First-principles data

| Compound | Space group | Case | Functional | Remark | net magnetization [μ_B/atom] | expt. |
|---|---|---|---|---|---|---|
| Rh2MnGa | Fm-3m, #225 | - | GGA-PBEsol | - | 1.02 | - |
| BaRhSO6 | P312 | - | optPBE-vdW | - | 0.11 | - |
| ordered Mg1.5Zn0.5VO4 | R-3m, #166 | -2.4% uniaxial strain along [0001] | HSE06 | - | 0.14 | - |
| Ti3VS6Se2 | P3m1 | on the lattice of W3VS6Se2 | HSEsol | - | 0.08 | - |
| ZrCo5 | F-43m, #216 | -1.2% uniaxial strain along [111] | HSE06 | - | 1.32 | - |
| VBiO3 | Pm-3m, #221 | on the lattice of AlBiO3 | r²SCAN | - | 0.36 | - |
| Ba2NiN2 | I4/mmm, #139 | - | HSE06 | - | 0.40 | - |
| MgRhCo2C | P4/mmm | - | MN15-L | - | 0.49 | - |
| nickel titanate | R32, #155 | -4.5% biaxial strain in the (0001) plane | HSE06 | not the ground state | 0.40 | unstrained NiTiO3 (R-3): saturation moment per atom = 0.446 μB (in a saturating field, 1.5 K, pulsed-field magnetisation) |
| Ru7Ir | P4/mmm | - | r²SCAN | - | 0.86 | - |
| CrAuPd6 | P4/mmm, #123 | - | AM05 | not the ground state | 0.31 | - |
| CoPt7 | I4/mmm, #139 | +0.8% biaxial strain in the (001) plane | GGA-PBEsol | - | 0.45 | - |
| HfFe2Pd9 | P4/mmm, #123 | -1% biaxial strain in the (110) plane | GGA-PBEsol | - | 0.72 | - |
| Ta4TiCrFe2 | P4/mmm, #123 | on the lattice of Ta4TiNbFe2 | GGA-PBEsol | - | 0.08 | - |
| manganese distannide | I4/mcm, #140 | - | LAK | - | 1.14 | - |
| Ti2Ag3 | P4/nmm, #129 | - | r²SCAN | - | 0.15 | - |
| BaMoF6 | R-3, #148 | +2.25% shear strain between [11-20] and [0001] | HSE06 | - | 0.25 | - |
| Sr2UCu2S5 | C2/m, #12 | - | HSE06 | - | 0.20 | - |
| BiCrCl6 | C2, #5 | spins 120° spiral | rVV10 | - | 0.00 | - |
| InCoF6 | R-3, #148 | - | HSE06 | - | 0.50 | - |
| Fe2NiSi | P4/mmm, #123 | - | GGA-PBEsol | - | 1.03 | Fe2NiSi (inverse Heusler, Hg2CuTi type, F-43m): saturation moment per atom = 1.025 μB (SQUID magnetometry) |
| Na2VS2F | C2/m | at 8 GPa | HSE06 | doubtful: it relaxed to a cell whose proportions differ from the given one's by over 8% | 0.00 | - |
| SrMoFeP2 | I-4m2, #119 | spins parallel | r²SCAN | - | 0.50 | - |
| LuNdO2 | R-3m, #166 | - | rMS-RPBEl | - | 0.96 | - |